Simulation summary

| Compound | Space group | System | Functional | Remark | Result | lab value |
|---|---|---|---|---|---|---|
| TaNbRu2Cu4 | Pmm2 | - | vdW-DF-C09 | - | average DOS within approximately ±0.2 eV of the Fermi level 0.679 states/eV per atom | - |
| HfRuGa2 | Cmcm | on the lattice of HfCoGa2 | HSE06 | - | calculated band gap 0.00 eV | - |
| Fe2CdSi | P4/mmm | - | MACE-MPA-0 (machine-learned potential) | - | elastic stiffness coefficient c44 76.25 GPa; VRH Poisson's ratio 0.249; longitudinal wave velocity of the polycrystalline aggregate 4.380 km s⁻¹; S-wave velocity of the polycrystalline material 2.531 km s⁻¹; Debye temperature from elastic constants 349.0 K | - |
| InAl5As3P3 | P3m1, trigonal | -2.25% uniaxial strain along [11-20], other dimensions held | HSE06 | - | mean distance to the closest neighbouring atom 2.396 Å; minimum first-shell coordination distance d_min of In 2.527 Å; first-shell In bond distance (max.) 2.607 Å | - |
| Sr2CdZnO2Se2 | P3m1, trigonal | - | MACE-MPA-0 (machine-learned potential) | - | bulk modulus B0 48 GPa | - |
| Ga2AlB2As5 | Imm2 | - | PBEsol+D3 | doubtful: it includes the strain energy of another functional's geometry | E_f -0.09 eV per atom | - |
| InRhF6 | R-3 | - | MS2 | - | direction-averaged hole mass mh (harmonic mean) 5.192 mₑ | - |
| Sn2SiSSe5 | P3m1, trigonal | on the lattice of Sn2GeSSe5 | r2SCAN+rVV10 | - | mean distance to the closest neighbouring atom 2.622 Å; Si-site bond length averaged over the 6 nearest neighbours 2.506 Å | - |
| BaPbO2 | P4/mmm | - | PBEsol | - | softest optical mode frequency at q = 0 (negative if unstable) -245.2 cm⁻¹ | - |
| Mg2TiCd | P4/mmm, tetragonal | - | PBEsol | - | softest optical mode frequency at q = 0 (negative if unstable) 142.8 cm⁻¹ | - |
| Ga2Al3N4P | I-4m2, tetragonal | - | PBEsol | - | calculated band gap 0.00 eV | - |
| PbSnZnSe3 | I4mm | - | r2SCAN | - | E_f -0.49 eV per atom | - |
| Cs3Cl2Br | P-6m2, hexagonal | - | PET-OMat-S (machine-learned potential) | - | Voigt–Reuss–Hill shear modulus 4.49 GPa; Hill Young's modulus EH 11.89 GPa; elastic stiffness coefficient c11 15.44 GPa; elastic stiffness coefficient c12 9.34 GPa; elastic stiffness coefficient c13 7.47 GPa; elastic stiffness coefficient c33 23.64 GPa | - |
| RuPt3Al4 | P4/mmm, tetragonal | - | PBEsol | - | E_f -0.91 eV per atom | - |
| K2TaBiSe6 | R3, rhombohedral | - | PBEsol | doubtful: the cells may differ in a second way, such as a distortion that only some of them made, so their differences needn't come from the stated change | average DOS within approximately ±0.2 eV of the Fermi level 0.602 states/eV per atom | - |
| Pd2AgCu3 | Fddd, orthorhombic | - | HSE06 | - | average DOS within approximately ±0.4 eV of the Fermi level 0.249 states/eV per atom; ΔE relative to I4/mmm 38.14 meV per atom | - |
| ordered AlSe0.5S0.5 | P-6m2, hexagonal | - | PET-OMAD-S+D3(BJ) (machine-learned potential) | - | E_f -0.74 eV per atom | - |
| GaAl4BP6 | Cm, monoclinic | +3% uniaxial strain along [010] | GW (G0W0@PBEsol) | - | calculated minimum vertical band gap 1.733 eV | - |
| AlGa2N3 | Cmc21, orthorhombic | - | PBEsol | - | unit-cell edge length a 9.471 Å; b-axis lattice constant 5.465 Å; lattice constant c 5.127 Å; density 5.217 g/cm3; mean distance to the closest neighbouring atom 1.907 Å; minimum first-shell coordination distance d_min of N 1.888 Å | - |
| Ga4NAs3 | Cm | +2.25% shear strain between [010] and [100] | MACE-MPA-0 (machine-learned potential) | - | ΔE vs. the undeformed cell 0.793 meV per atom; shear stress 0.555 GPa | - |
| CoCu | P-3m1, trigonal | at 5 GPa | MVS | - | average DOS within approximately ±0.2 eV of the Fermi level 0.619 states/eV per atom; spin polarization near the Fermi level -58.33 %; maximum local spin moment 1.835 μB | - |
| silver (Ag) | Im-3m, cubic | +1.2% uniaxial strain along [001] | HSE12s | - | calculated band gap 0.00 eV | unstrained Ag (Fm-3m): band gap 0 eV (a metal, no gap) |
| YCr2AlO6 | R3, rhombohedral | R3 order with 12% unlike pairs | PBEsol+U | not the ground state; doubtful: it includes the strain energy of another functional's geometry | energy difference ΔE with respect to the R3 arrangement having 100% dissimilar-atom pairs -2.824 meV per atom | - |
| tin telluride (SnTe) | Pm-3m, cubic | at 4 GPa | r2SCAN | - | volume 27.0 Å³/atom | SnTe (Fm-3m) at ambient pressure: volume 31.11 Å³/atom (diffraction) |
| Ta2Nb3Ti2 | R-3m, rhombohedral | - | PET-OMat-S (machine-learned potential) | - | softest optical mode frequency at q = 0 (negative if unstable) 56.33 cm⁻¹ | - |
| HgSb2SeSCl2 | Cm | +2% biaxial strain in the (100) plane, other dimensions held | evGW0@r2SCAN | - | calculated band gap 2.40 eV | - |
| 15R-SiC | R3m | +1.6% uniaxial strain along [1-100], other dimensions held | PET-OMAD-S (machine-learned potential) | - | ΔE vs. the undeformed cell 3.885 meV per atom; tension-positive uniaxial stress 7.391 GPa | - |
| Rh6PdCu | C2, monoclinic | - | PET-OMAD-S (machine-learned potential) | - | E_f 0.06 eV per atom | - |
| nitrogen (N) | P-1, triclinic | - | HSE06+D3(BJ) | - | conduction-band effective mass 1.24 mₑ | - |
| ScV2 | P6/mmm, hexagonal | - | WC | - | average DOS within approximately ±0.2 eV of the Fermi level 1.041 states/eV per atom; mean Fermi speed 2.671 10⁵ m/s | - |
| TaPt6Ni2 | C2/m, monoclinic | - | MACE-MPA-0 (machine-learned potential) | without LO-TO splitting | ω_max(Γ) 187 cm⁻¹ | - |
| TiPt6Sn | P4/mmm, tetragonal | - | HSE12s+SOC | - | volume 15.4 Å³/atom | - |